DFT results

| Crystal | Symmetry | Functional | Result | experiment |
|---|---|---|---|---|
| tetragonal Ca1 Cu2 O2 | P4_12_12 | r²SCAN+U | density 4.82 g/cc; E_compound − E_competing phases 33 meV per atom | - |
| TeO2 | Pca21 | r²SCAN+D4 | V/N 14.9 Å^3/atom | TeO2 (P41212): volume 14.66 Å³/atom (diffraction) |